monoclinic Fe3Se4 (C2/m): theory against experiment

Band gap
- calculated, r2SCAN+rVV10: 0.00 eV
- calculated, GGA-PBE: 0.00 eV
- expt.: 0 eV (metallic, no gap)

Volume
- calculated, MACE-MPA-0 (machine-learned potential): 16.36 Å³/atom
- calculated, r2SCAN+rVV10: 18.88 Å³/atom
- calculated, GGA-PBE: 16.36 Å³/atom
- expt.: 17.70 Å³/atom (diffraction)

Formation energy
- calculated, r2SCAN+rVV10: -0.331 eV/atom
- expt.: -212.2 kJ/mol, or -0.3142 eV/atom (formation enthalpy)